| compound | symmetry | functional | cell volume per atom [Å3/atom] | expt. |
|---|---|---|---|---|
| SnNb2Ti4B10S2 | P-3m1, no. 164 | r²SCAN | 11 | - |
| PdZrSb | Pnma, no. 62 | r²SCAN | 20 | volume = 19.17 Å³/atom (diffraction) |